{"compound": "ordered Si0.5Sn0.25Ge0.25", "space_group": "P4/mmm, No. 123", "method": "PBEsol", "volume per atom [Å³ per atom]": 20}
{"compound": "ordered Sc0.75In0.25N", "space_group": "Pmmm, No. 47", "method": "r2SCAN", "cell parameter a [Å]": 3.219, "b-axis lattice constant [Å]": 4.560, "c [Å]": 12.85, "theoretical density [g/cm3]": 5.383, "avg. NN distance rNN [Å]": 2.258, "mean nearest-neighbour (NN) distance of indium for a coordination number of 6 [Å]": 2.299}
{"compound": "tetragonal AgO(001)", "system": "thickness t = 9.2 Å", "method": "PBEsol", "E_surf [J/m^2]": 0.8}
{"compound": "PdPtGeSi(010)", "space_group": "P2_1/m, No. 11", "system": "thickness t = 3.6 Å", "method": "PBEsol", "WF [eV]": 4.8}
{"compound": "Sn2S2SeTe", "space_group": "P3m1", "system": "under -0.75% of biaxial strain in the (0001) plane (on the ordered crystal's own axes)", "method": "optB88-vdW", "density of states within about 0.4 eV of the Fermi energy [states/eV per atom]": 0.270}
{"compound": "CdCu2Li(10-10)", "space_group": "P6_3/mmc, No. 194", "system": "thickness t = 11.0 Å", "method": "PBEsol", "avg. NN distance rNN [Å]": 2.472, "distance between the top and bottom atomic planes of the slab [Å]": 9.600, "separation of the closest pair of atoms [Å]": 2.381}
{"compound": "B11 CuTi", "method": "LDA", "volume per atom [Å³ per atom]": 13, "observed": "volume = 14.22 Å³/atom (diffraction)"}
{"compound": "ordered Ga0.25Al0.75As", "space_group": "P1, No. 1", "system": "Si dopant on a Ga site, 1 out of 4", "method": "r2SCAN", "computed largest eigenvalue gap in the neighborhood of the Fermi level [eV]": 1.689, "computed HOMO-LUMO gap [eV]": 0.000, "observed": "undoped Ga0.25Al0.75As (alloy, F-43m): band gap = 2.0 eV (300 K, indirect, Schottky barrier photoresponse)"}
{"compound": "CdHgSeTe", "space_group": "R3m, No. 160", "method": "HSE06", "computed Eg (direct) [eV]": 0.300}
{"compound": "Re2RbCsN4F4", "space_group": "C2, No. 5", "method": "revTPSS", "remark": "doubtful", "hole eff. mass (directional harmonic avg.) [m0]": 0.572}
{"compound": "SnGeTeSe", "space_group": "Pm, No. 6", "method": "rev-vdW-DF2", "volume per atom [Å³ per atom]": 28}
{"compound": "BaGa2Au3", "space_group": "P-3m1", "method": "PBEsol", "volume per atom [Å³ per atom]": 22}
{"compound": "MgZn4S4Se", "space_group": "R3m", "method": "PET-MAD-S 1.6+D3(BJ) (machine-learned potential)", "remark": "without LO-TO splitting", "ω_max(Γ) [cm-1]": 403}
{"compound": "ordered GeS0.5Se0.5", "space_group": "P2_1/m, No. 11", "method": "LDA", "computed E_gap [eV]": 0.9, "observed": "GeS0.5Se0.5 (alloy, Pnma): band gap = 1.28 eV (optical absorption)"}
{"compound": "In2CS(11-20)", "space_group": "R3m, No. 160", "system": "thickness t = 7.7 Å", "method": "PBE", "E_surf [J/m^2]": 0.7}
{"compound": "MoCr3B4", "space_group": "Amm2", "method": "PBEsol", "density of states within about 0.4 eV of the Fermi energy [states/eV per atom]": 0.627}
{"compound": "WMoS4", "space_group": "P-6m2", "system": "neutral S vacancy (next to 3 Mo), under -3% of biaxial strain in the (0001) plane, 24-atom cell, from the pure elements", "method": "PET-OMat-S+D3(BJ) (machine-learned potential)", "E_form [eV]": 3.1}
{"compound": "rock-salt PbTe", "space_group": "Fm-3m, No. 225", "method": "PBEsol", "cell parameter a [Å]": 6.444, "theoretical density [g/cm3]": 8.312, "avg. NN distance rNN [Å]": 3.222, "separation of the closest pair of atoms [Å]": 3.222, "observed": "a = 6.46 Å (single crystal, 300 K), density = 8.16 g/cm³ (given as specific gravity)"}
{"compound": "InLiBr2I2", "space_group": "P2/m, No. 10", "system": "ultrathin sheet, 1 layer thick", "method": "HSE06@PBE", "electron affinity (EA) [eV]": 4.8}
{"compound": "ordered Sn0.125Si0.375Ge0.5", "space_group": "P3m1, No. 156", "method": "PBE", "density of states within about 0.4 eV of the Fermi energy [states/eV per atom]": 0.095}
{"compound": "TiHfN(100)", "space_group": "Pmn2_1, No. 31", "system": "thickness t = 7.9 Å", "method": "PBE+rVV10L", "density of states within about 0.2 eV of the Fermi energy [states/eV per atom]": 0.855}
{"compound": "NiSi", "space_group": "Pmmn, No. 59", "system": "neutral C interstitial, supercell of 32 atoms", "method": "r2SCAN+rVV10", "density of states within about 0.4 eV of the Fermi energy [states/eV per atom]": 0.289}
{"compound": "TiPS3", "space_group": "R-3, No. 148", "method": "LDA", "remark": "doubtful", "magnetization M [μB/atom]": 0.0}
{"compound": "Al2Ga3InN6", "space_group": "P3m1, No. 156", "system": "C dopant on a N site (next to 1 Ga and 3 In), with 16.7% carbon", "method": "PBE", "cell parameter a [Å]": 3.226, "c [Å]": 16.20, "mean dopant-site bond length (CN = 4) [Å]": 2.128, "volume change per atom [%]": 0.898}
{"compound": "CuPt-type GaAs0.5Sb0.5", "system": "P dopant on an As site, 1 out of 7", "method": "PBE", "remark": "doubtful: it includes the strain energy of another functional's geometry", "substitution energy E_sub [eV]": 0.0}
{"compound": "NbAs(100)", "space_group": "I4_1md, No. 109", "system": "thickness t = 6.9 Å", "method": "PBEsol", "avg. NN distance rNN [Å]": 2.540, "distance between the top and bottom atomic planes of the slab [Å]": 5.532, "separation of the closest pair of atoms [Å]": 2.465}
{"compound": "RuB2", "system": "(100) film, about 7 Å thick, with Co for the outermost Ru", "method": "LDA", "density of states within about 0.2 eV of the Fermi energy [states/eV per atom]": 0.409}
{"compound": "ordered WS0.5Se1.5", "space_group": "C2/m, No. 12", "system": "ultrathin sheet, 1 layer thick", "method": "r2SCAN+D3(BJ)", "remark": "doubtful", "ionization potential [eV]": 5.6}
{"compound": "ordered Ga0.5Al0.5Bi", "space_group": "P1, No. 1", "system": "Sb dopant on a Bi site (site 6 of 6), 1 out of 12", "method": "PBE+D3", "remark": "doubtful: it includes the strain energy of another functional's geometry", "substitution energy E_sub [eV]": -0.4}
{"compound": "ZrS2(100)", "space_group": "Pca2_1, No. 29", "system": "thickness t = 12.8 Å", "method": "HSE06", "computed Eg (direct) [eV]": 2.179}
{"compound": "SiAl2(10-10)", "space_group": "P-3m1, No. 164", "system": "thickness t = 12.3 Å", "method": "PBE", "avg. NN distance rNN [Å]": 2.688, "distance between the top and bottom atomic planes of the slab [Å]": 11.40, "separation of the closest pair of atoms [Å]": 2.631}
{"compound": "GeCr2SiTe6", "space_group": "R3, No. 146", "system": "ultrathin sheet, 1 layer thick", "method": "r2SCAN+rVV10", "remark": "doubtful: it includes the strain energy of another functional's geometry", "heat of formation [eV atom⁻¹]": -0.2}